According to DFT-r2SCAN, Pr2Ga2Ge [No. 63] has an atomic volume of 24.0 Å³/atom.
At the DFT-r2SCAN level, B2 ZrRu shows an atomic volume of 17.3 Å³/atom. In the lab, it shows a volume of 17.21 Å³/atom (diffraction).